DFT results

Q: What does MACE-MPA-0 (machine-learned potential) give for Mg2ZrTiO6 (Fm-3m)?
A: The lowest ω_opt(Γ) (< 0 if imaginary) is -297.5 cm⁻¹.

Task: estimate the LAK result for Co6GeSi5 (Pmm2) (-2.25% uniaxial strain along [001]).
Answer: N(E) within ~0.4 eV of EF 0.393 states/eV per atom, spin polarization P close to the Fermi level -39.22 % and maximum site-projected spin moment 0.816 μ_B

Task: estimate the MACE-MPA-0 (machine-learned potential) result for GeTe (Ibam) (remark: doubtful: it includes the strain energy of another functional's geometry).
Answer: energy difference ΔE vs. the rock salt (B1) structure 104.4 meV atom⁻¹

Q: What does HSEsol give for YAlSi2O7 (C2)?
A: The theoretical Eg^dir is 6.635 eV.

Task: estimate the PBE result for Ti2TaMoSi4 (Pmm2) (+1.5% biaxial strain in the (001) plane, other dimensions held).
Answer: N(E) within ~0.2 eV of EF 0.483 states/eV per atom

Task: estimate the PBEsol result for Hf2ZrMoN4 (P3m1) (at 5 GPa).
Answer: mean atomic volume 11.2 Å³/atom

Q: What does vdW-DF-C09 give for La2Ag3Cu3Al4 (Amm2)?
A: The ΔEf is -0.33 eV per atom.

Task: estimate the PET-MAD-S 1.6 (machine-learned potential) result for K4AsF (R-3m).
Answer: lowest ω_opt(Γ) (< 0 if imaginary) -97.13 cm⁻¹

Task: estimate the LDA result for cubic spinel cupric chromite.
Answer: maximum site-projected spin moment 2.516 μ_B
Experimentally, CuCr2O4 (Fddd) has an ordered moment of 2.61 μB (for Cr, 2 K, neutron powder diffraction).

Task: estimate the PBEsol result for a two-dimensional (2D) nanosheet of GeSnS2Se2 (+1.2% biaxial strain in its plane).
Answer: lowest ω_opt(Γ) (< 0 if imaginary) 75.09 cm⁻¹

Q: What does LDA give for caesium calcium hydride (Pm-3m) (+2% biaxial strain in the (111) plane)?
A: The hole effective mass (harmonic mean over directions) is 0.710 m_0, the elastic strain energy is 2.737 meV atom⁻¹ and the mean in-plane stress (negative in compression) is 1.195 GPa.

Task: estimate the SevenNet-0 (machine-learned potential) result for In2Ag4Cl5Br (P3m1) (-1% biaxial strain in the (10-10) plane).
Answer: elastic strain energy 0.370 meV atom⁻¹ and mean in-plane stress (negative in compression) -0.183 GPa

Q: What does PBE give for ordered Hf0.5Ti0.5Si (Pmmm)?
A: The N(E) within ~0.2 eV of EF is 0.514 states/eV per atom and the average Fermi velocity is 4.356 10⁵ m/s.

Q: What does GLLB-SC give for Li2Co3TaO8 (R-3m) (+2% uniaxial strain along [0001], other dimensions held)?
A: The theoretical band gap Eg is 2.39 eV.

Q: What does PBEsol give for Au2SiCO (Amm2)?
A: The mass density is 10.92 g/cm^3, the mean nearest-neighbor separation is 2.004 Å, the lattice parameter a is 10.89 Å, the unit cell dimension b is 2.563 Å, the lattice parameter c is 9.812 Å and the Si-site bond length averaged over the 9 nearest neighbours is 2.791 Å.

Q: What does PBEsol give for 4H-elemental silicon?
A: The G_VRH is 60.82 GPa, the Young's modulus E in the Hill approximation is 150.1 GPa, the second-order elastic constant C11 is 183.7 GPa, the second-order elastic constant C12 is 56.03 GPa and the second-order elastic constant C13 is 40.99 GPa.
As measured, Si (Fd-3m) has a shear modulus of 66.5 GPa and a Young's modulus of 160 GPa (roughly).

Task: estimate the PBE result for hexagonal-diamond Ge (P63/mmc).
Answer: mass density 5.057 g/cm^3, mean nearest-neighbor separation 2.489 Å, lattice parameter a 4.057 Å, lattice parameter c 6.692 Å and Ge-site bond length averaged over the 4 nearest neighbours 2.493 Å
As measured, Ge (P63/mmc) has a = 3.986, c = 6.577 Å (nanostructure, synchrotron X-ray diffraction). As measured, Ge (fcc, Fd-3m) has a density of 5.32 g/cm³ (293 K).

Task: estimate the MACE-MPA-0 (machine-learned potential) result for Co2PtAl (Pmmm).
Answer: mean atomic volume 12.8 Å³/atom

Q: What does PBE+D3(BJ) give for AgCuCl2 (P-4m2)?
A: The ΔEf is -0.29 eV per atom.

Q: What does MACE-MPA-0 (machine-learned potential) give for AlBAs2 (R3m)?
A: The lowest ω_opt(Γ) (< 0 if imaginary) is 88.62 cm⁻¹.

Q: What does rigid-ion Morse (force field) give for MnO (R-3m) (-1.5% biaxial strain in the (0001) plane) (remark: doubtful)?
A: The elastic strain energy is 4.033 meV atom⁻¹ and the mean in-plane stress (negative in compression) is -4.030 GPa.

Q: What does r2SCAN give for a two-dimensional (2D) nanosheet of ordered NbSe1.5Te0.5 (+1% biaxial strain in its plane)?
A: The N(E) within ~0.2 eV of EF is 0.775 states/eV per atom.

Q: What does PBEsol give for MgReSbBi (I4/mmm)?
A: The mass density is 10.13 g/cm^3, the mean nearest-neighbor separation is 2.908 Å, the lattice parameter a is 4.296 Å, the lattice parameter c is 19.23 Å and the Mg-site bond length averaged over the 12 nearest neighbours is 3.171 Å.

Q: What does PBEsol give for TiHf2ZrSi4 (Pmmm)?
A: The mass density is 7.687 g/cm^3, the mean nearest-neighbor separation is 2.690 Å, the lattice parameter a is 3.805 Å, the unit cell dimension b is 4.506 Å, the lattice parameter c is 7.666 Å and the Zr-site bond length averaged over the 12 nearest neighbours is 2.856 Å.